Calculations on LuF₃ (P3̄m1, No. 164) (+1.5% [11̄00]/[112̄0] shear strain) with PBEsol yield a static dielectric constant of 11. As measured, unstrained LuF3 (Pnma) has a static permittivity of 9.629 (along b, 295 K, polarized infrared reflectance). Calculations on Zn₂SSe (P4̄m2, No. 115) ((110) biaxial strain, ε = +0.75%) with PBE yield a static dielectric constant of 10. With r2SCAN, we obtain for Rb₂ThF₆ (P6̄2m, No. 189) (in the K₂ThF₆ lattice) a static dielectric constant of 7. Calculations on InGaMgO₄ (R3m, No. 160) ((0001) biaxial strain, ε = +1.5%) with PBEsol yield a static dielectric constant of 10. With PBEsol, we obtain for YSc₂InN₄ (P2/m, No. 10) (remark: doubtful) a static dielectric constant of 53. With PBEsol, we obtain for tetragonal zircon BiVO4 (I41/amd) (at 12 GPa) a static dielectric constant of 21. Experiment gives BiVO4 (C2/c) at ambient pressure a static permittivity of 68 (polycrystal, microwave measurement at 5 GHz). Calculations on MgF₂ (Imma, No. 74) (initialized in the C2/m phase) with PBE yield a static dielectric constant of 4. In the lab, MgF2 (phase not stated) shows a static permittivity of 5.5 (radar frequency). With PBE, we obtain for GaAl₃P₂As₂ (Pm, No. 6) ((001) biaxial strain, ε∥ = +2%, ε⊥ = 0) a static dielectric constant of 12. With PBEsol, we obtain for 4H-SiC ((0001) biaxial strain, ε = -2.4%) a static dielectric constant of 10. In the lab, unstrained SiC (4H, P63mc) shows a static permittivity of 9.7 (300 K). Calculations on CdZnS₂ (P3m1, No. 156) (uniaxially strained by +1.5% along [11̄00]) with PBE (remark: doubtful) yield a static dielectric constant of 10. With PBEsol, we obtain for hexagonal La2O3 (P-3m1) (+1.5% biaxial strain in the (10-10) plane) a static dielectric constant of 28. As measured, unstrained La2O3 (P-3m1) has a static permittivity of 30 (approximate). With PBEsol, we obtain for SiO₂ (P4₂/mnm, No. 136) (in the GeO₂ lattice) a static dielectric constant of 29. As measured, unstrained SiO2 (amorphous, fused quartz) has a static permittivity of 3.9 (at 1 MHz). With PBEsol, we obtain for Mg₃ZnO₄ (Pm3̄m, No. 221) a static dielectric constant of 13. With PBEsol, we obtain for CuP₂ (P2₁/c, No. 14) (uniaxially strained by +0.8% along [010]) (remark: doubtful) a static dielectric constant of 18. With PBE, we obtain for alpha-Al₂O₃ (R3̄c, No. 167) ((0001) biaxial strain, ε = -2.4%) a static dielectric constant of 10. Measurements on unstrained Al2O3 (α (corundum), R-3c) find a static permittivity of 9.6 (298 K, 99% Al2O3 ceramic). Calculations on defect chalcopyrite ZnIn₂Se₄ ((001) biaxial strain, ε = +2.25%) with PBEsol (remark: doubtful) yield a static dielectric constant of 12.